First-principles data

## BiTaO4 [Pnna]
BEEF-vdW results
a-axis length: 5.768 Å
unit-cell parameter b: 11.926 Å
c lattice constant: 5.057 Å
experimental value: a = 5.638, b = 11.773, c = 4.961 Å (diffraction, on the paper's own axes)

## KPb2Cl5 [P21/c]
PBE0 results
remark: it relaxed far from the starting structure
a-axis length: 8.894 Å
unit-cell parameter b: 8.121 Å
c lattice constant: 12.657 Å
β: 90.22 °

## monoclinic MoO2 [P21/c]
RPBE results
a-axis length: 5.618 Å
unit-cell parameter b: 4.926 Å
c lattice constant: 5.705 Å
β: 120.26 °
experimental value: a = 4.86, c = 2.79 Å (distorted rutile, rutile-type subcell of distorted form, on the paper's own axes)

## Ba4Ag3Ge20 [Pm-3n]
r2SCAN+D3 results
a-axis length: 10.816 Å
experimental value: a = 10.847 Å (clathrate type I, 298 K)

## Ba2ZnWO6 [Fm-3m]
PBE+U results
a-axis length: 8.203 Å
experimental value: a = 8.116 Å

## monoclinic GeP
revTPSS results
a-axis length: 15.936 Å
unit-cell parameter b: 3.623 Å
c lattice constant: 9.462 Å
β: 105.19 °
experimental value: a = 15.195, b = 3.634, c = 9.194 Å (single crystal, single-crystal X-ray diffraction, on the paper's own axes)

## hexagonal La2O2S [P-3m1]
vdW-DF-cx results
a-axis length: 4.025 Å
c lattice constant: 6.890 Å
experimental value: a = 4.051, c = 6.943 Å (A-type rare earth oxide)

## rock-salt NaF [Fm-3m]
vdW-DF3-opt2 results
a-axis length: 4.628 Å
experimental value: a = 4.62 Å (298 K)

## L12 PdAu3 [Pm-3m]
revPBE results
a-axis length: 4.129 Å

## BiVO2(SeO3)2 [P21/c]
revPBE results
remark: it relaxed far from the starting structure
a-axis length: 8.330 Å
unit-cell parameter b: 7.291 Å
c lattice constant: 31.567 Å
β: 85.98 °

## Cr3B4 [Immm]
HSE06 results
a-axis length: 2.927 Å
unit-cell parameter b: 3.138 Å
c lattice constant: 12.965 Å
experimental value: a = 2.952, b = 2.986, c = 13.02 Å (diffraction, on the paper's own axes)

## Cs2In2(Te4O10)(TeO3)2 [P-1]
LDA results
a-axis length: 5.748 Å
unit-cell parameter b: 7.589 Å
c lattice constant: 11.027 Å
α: 78.93 °
β: 89.51 °
unit cell angle ∠(a, b): 69.63 °

## HoPt2 [Fd-3m]
rVV10 results
a-axis length: 7.745 Å
experimental value: a = 7.591 Å (diffraction)

## D022 NbAl3 [I4/mmm]
LAK results
a-axis length: 3.852 Å
c lattice constant: 8.627 Å
experimental value: a = 3.842, c = 8.604 Å (D0_22, polycrystal, about 0.6 at.% Ni dissolved, X-ray diffraction)

## chalcopyrite CuAlS2 [I-42d]
rVV10 results
a-axis length: 5.358 Å
c lattice constant: 10.583 Å
experimental value: a = 5.323 Å

## kagome CsTi3Bi5
r2SCAN+rVV10 results
a-axis length: 5.782 Å
c lattice constant: 9.396 Å